AsGa₃InN₃ (No. 8) by PET-OMat-S (machine-learned potential) → volume 15.5 A^3/atom
BiBrHg₂ (No. 166), under 4 GPa by DFT (r2SCAN) → volume 27.5 A^3/atom
Al₆Cu₂Rh (No. 12), +2% strain applied along the [100] axis by PET-OMat-S (machine-learned potential) → volume 16.7 A^3/atom
CoNiSi₄ (No. 12), biaxially strained by -4.5% in the (010) plane by PET-OMAD-S (machine-learned potential) → volume 12.0 A^3/atom
HfN₆TaV₄ (No. 156), biaxially strained by -0.8% in the (10-10) plane by DFT (LDA) → volume 9.0 A^3/atom
bixbyite In2O3 (Ia-3), -3% biaxial strain in the (001) plane by DFT-PBEsol → volume 12.7 A^3/atom [expt.: unstrained In2O3 (Ia-3): volume = 12.94 Å³/atom (diffraction)]
hexagonal CdTe by WC → volume 33.9 A^3/atom [expt.: CdTe (F-43m): volume = 34.01 Å³/atom (diffraction)]
Ta3Zr2NbN3 (Cm) by DFT (r2SCAN) → volume 14.1 A^3/atom